At the DFT (PBEsol) level, Fe₆In₂SnSb [P6̄m2, no. 187] (spins alternating (11-20) planes) shows a mean atomic volume of 16 Å³ per atom. At the DFT (PBEsol) level, Au4Li4Ge [I4/mmm] shows a mean atomic volume of 16 Å³ per atom. According to r2SCAN meta-GGA, LaAgIn₅ [P4/mmm, no. 123] (-2.25% biaxial strain in the (001) plane) has a mean atomic volume of 25 Å³ per atom. At the HSE06 hybrid DFT level, KScIn₂Br₆ [R3, no. 146] (R3 order with 60% unlike pairs) shows a mean atomic volume of 37 Å³ per atom. According to BLYP, B2 MgLa [Pm3̄m, no. 221] has a mean atomic volume of 32 Å³ per atom. Experimentally, it has a volume of 31.17 Å³/atom (diffraction). At the PET-OMat-S (machine-learned potential) level, U₂CoPtGe [Pmc2₁, no. 26] shows a mean atomic volume of 18 Å³ per atom. At the HSE06+D3 level, S (elemental sulfur) [Cmme, no. 67] shows a mean atomic volume of 26 Å³ per atom. Measurements on S (Fddd) find a volume of 25.76 Å³/atom (298 K, diffraction). At the SOGGA level, MnCr₂Co₅ [Cmmm, no. 65] shows a mean atomic volume of 10 Å³ per atom. According to PET-OMat-S (machine-learned potential), V₂CrSi₆ [C222, no. 21] has a mean atomic volume of 12 Å³ per atom. At the PET-MAD-S 1.6 (machine-learned potential) level, TiHfN₂ [R3̄m, no. 166] (at 2 GPa) shows a mean atomic volume of 11 Å³ per atom. At the DFT (PBEsol) level, Ru₂NiAl₃ [P4/mmm, no. 123] shows a mean atomic volume of 13 Å³ per atom. At the DFT (PBEsol) level, V₂GaC [P6₃/mmc, no. 194] (-2.4% biaxial strain in the (10-10) plane) shows a mean atomic volume of 11 Å³ per atom. According to MACE-MPA-0 (machine-learned potential), Ag2CuIn [P4/mmm] has a mean atomic volume of 17 Å³ per atom. According to EAM (force field), Co₂Ni₃Pd₃ [P2/m, no. 10] (+2% uniaxial strain along [010]) has a mean atomic volume of 13 Å³ per atom. At the r2SCAN meta-GGA level, cubic lanthanum iron oxide [Pm3̄m, no. 221] shows a mean atomic volume of 12 Å³ per atom. In experiments on LaFeO3 (Pnma), the volume is 12.10 Å³/atom (50 K, diffraction). According to r²SCAN+D3(BJ), IF5 [Cmc21] (at 2 GPa) has a mean atomic volume of 14 Å³ per atom. In experiments on IF5 (C2/c) at ambient pressure, the volume is 15.91 Å³/atom (diffraction).